DFT results

r²SCAN gives the (11-20) facet of rhombohedral Ga$_2$NP (space group R3m) (3.5 Å slab) a VBM depth below vacuum of 5.9 eV.
rVV10 predicts that trigonal Se (space group P3121) has a V/N of 27 Å³ per atom. In the lab, it shows a volume of 27.10 Å³/atom (diffraction).
GGA-PBEsol predicts that triclinic Mg$_3$ZnSi$_4$N$_8$ (space group P1) has a crystallographic density D$_x$ of 3.567 g/cc, a ⟨d$_{NN}$⟩ of 1.823 angstrom, an a of 5.004 angstrom, a b lattice parameter of 5.266 angstrom, a c of 6.408 angstrom and an average distance d$_{avg}$ from Mg to the 4 nearest atoms of 2.086 angstrom.
SevenNet-0+D3(BJ) (machine-learned potential) gives trigonal In$_3$GaSe$_2$S$_2$ (space group P3m1) a stiffness matrix element C44 of 7.35 GPa.
GGA-PBEsol gives a substitutional Sb impurity at the Pb site in rock-salt lead monotelluride (12.5% Sb substitution) (remark: doubtful: the moment doesn't fit the electron count, so bands are partly filled on this k-mesh) a net spin magnetization integrated over the cell of 0.697 Bohr magnetons and a largest atomic spin magnetic moment of 0.160 Bohr magnetons.
GGA-PBE predicts that a substitutional Te impurity at the Sb site (site 3 of 4) in rhombohedral In$_5$AsSb$_4$ (space group R3m) (8.33% Te substitution) has an a of 4.657 angstrom, a c of 56.80 angstrom, a ⟨d$_{NN}$⟩ (dopant site, 4-fold coordination) of 2.981 angstrom and a relative variation of the volume per atom of 1.241 %.
GGA-PBEsol gives the (100) facet of D022 zirconium trialuminide (space group I4/mmm) (4.0 Å slab) a calculated band gap of 0.0 eV. In experiments on bulk ZrAl3 (tetragonal, I4/mmm), the band gap is 0 eV (a metal, no gap).
GGA-PBE predicts that a (110) thin film of tantalum(IV) carbide (TaC) (around 10 angstroms thick, outermost tantalum swapped out for vanadium) has an electron work function of 4.4 eV.